Simulation summary

Al4PrSr [F-43m]
functional: BEEF-vdW
remark: 4f moments left out
magnetic moment per atom: 0.00 μ_B/atom

GeF2(NMe2)2, 200 °C
functional: our DFT code (PBE-D3)
energy change for the reaction on oxide: -0.23 eV
log (base 10) of the selectivity factor for oxide: 2.52
log₁₀(exposure to coat the hole/(Pa·s)): 1.67
base-10 logarithm of the coverage fraction on the slower surface: -1.67

AlPtK [P4/nmm]
functional: r2SCAN+rVV10
magnetic moment per atom: 0.00 μ_B/atom

Pb2Ti7SnO20 [Cmm2], (010) surface, against: ZnO
functional: r2SCAN+rVV10
semilocal IP: 7.45 eV
electron affinity at the semilocal level: 5.89 eV

ZnCuLaAs2 (01-12) surface [P3m1]
functional: r2SCAN meta-GGA
specific surface energy: 0.61 J/m2

CaTl2O4 [Fd-3m]
functional: r2SCAN meta-GGA
magnetic moment per atom: 0.00 μ_B/atom

L21 AlVCo2
functional: r2SCAN meta-GGA
magnetic moment per atom: 0.50 μ_B/atom
observed: saturation moment per atom = 0.4875 μB

Al4ErLa [P6/mmm]
functional: r2SCAN meta-GGA
atomic volume: 22.3 Å^3/atom

CsSiHSe (001) surface [P2_1/m]
functional: r2SCAN+rVV10
specific surface energy: 0.19 J/m2

excess hole in strained MgO (ε = −0.1%, +1%)
functional: our DFT code (PBEsol+U)
polaron binding energy: 0.285 eV
hopping energy barrier ΔE_hop: 0.394 eV

CrBrClF [P-1]
functional: r2SCAN+rVV10
remark: the magnetic order is undecided
magnetic moment per atom: 0.75 μ_B/atom

Zn3Cs2S4 [Ibam]
functional: r2SCAN meta-GGA
magnetic moment per atom: 0.00 μ_B/atom

KAl3Ti2O9 [P-3]
functional: r2SCAN meta-GGA
ΔE_f: -3.13 eV/atom

Cs2In3Br9 [P-3m1]
functional: r2SCAN+rVV10
ΔE_f: -1.29 eV/atom

InAcSi [I4_1md]
functional: r2SCAN meta-GGA
atomic volume: 27.9 Å^3/atom

MoTiHf2 [Fm-3m]
functional: the learned potential PET-MAD, at its own relaxed structure and not DFT's
average atomic volume at the MLIP-relaxed geometry: 18.71 Å^3/atom
ΔE_f (MLIP-only relaxation): 0.025 eV/atom
ML-predicted energy above hull at the ML-relaxed geometry: 86 meV per atom

CuI, doped with 10^19.25 cm⁻³ Na, grown at 250 °C with anion share 0.6
functional: VASP (PBEsol with hybrid band edges)
log10 p (cm^-3): 18.59
acceptor ionization energy: 0.150 eV
log10 dopant solubility [cm^-3]: 16.31
supersaturation expressed as a chemical potential difference: 0.305 eV

LiRhO2 [I41/amd]
functional: r2SCAN+rVV10
atomic volume: 9.4 Å^3/atom

Ir3ErB2 [P6/mmm]
functional: r2SCAN meta-GGA
atomic volume: 13.2 Å^3/atom
observed: Ir3ErB2 (C2/m): volume = 13.11 Å³/atom (diffraction)

D022 Pd3Ta
functional: r2SCAN+rVV10
atomic volume: 15.0 Å^3/atom
observed: volume = 15.01 Å³/atom (diffraction)

type-B CoSi2/Si interface at a doping concentration of 3 × 10²⁰ cm⁻³
functional: our DFT code (PBE)
work of separation: 2.79 J/m2
depth of E_F in the slab's own bands: 0.00 eV
log10 specific contact resistivity, n-type: -9.01 Ω cm²
base-10 logarithm of the contact resistivity to p-type material: -8.98 Ω cm²

CsCa(CN)3 [Fm-3m]
functional: r2SCAN+rVV10
ΔE_f: -0.39 eV/atom

RhNdSi (210) surface [P2_13]
functional: RPBE
energy of nitrogen adsorption with the revised Perdew–Burke–Ernzerhof (RPBE) functional: -0.80 eV

Au4Ca5 [P2_1/c]
functional: DFT (PBE)
ΔE_f: -0.77 eV/atom